DFT results

When CsYZnSe3 (Cmcm) is calculated with r²SCAN, the volume per atom is 30.5 Å³/atom. In the lab, CsYZnSe3 (Cmcm) shows a volume of 29.82 Å³/atom (153 K, diffraction).
We ran rSCAN on RbCsPtC2 (P3m1) and found that its volume per atom is 27.8 Å³/atom.
When CdHgZnS3 (Pmm2) is calculated with r²SCAN, the volume per atom is 23.5 Å³/atom.
When ordered Al0.5Ga0.5N (R3m) ((0001) biaxial strain, ε = +0.8%) is calculated with PBEsol, the volume per atom is 11.1 Å³/atom.
When IrNi2GaB (P4/mmm) is calculated with HSE06, the volume per atom is 11.7 Å³/atom.
When Ga2BP3 (P3m1) ((0001) biaxial strain, ε = -2.25%) is calculated with r²SCAN, the volume per atom is 16.7 Å³/atom.
When ZnCd2O3 (Cc) is calculated with r²SCAN, the volume per atom is 14.6 Å³/atom.
When ordered Ga0.25Al0.75 (Cmmm) is calculated with SCAN+rVV10, the volume per atom is 16.2 Å³/atom.
When GeSiC2 (P-4m2) (at 10 GPa) is calculated with r²SCAN, the volume per atom is 10.6 Å³/atom.
We ran PET-OMat-S (machine-learned potential) on CrRu3 (Pm-3m) and found that its volume per atom is 13.4 Å³/atom.
When TeS2 (Fdd2) is calculated with PBEsol, the volume per atom is 25.7 Å³/atom.
We ran PET-MAD-S 1.6 (machine-learned potential) on LiGaF4 (Cmmm) and found that its volume per atom is 10.4 Å³/atom.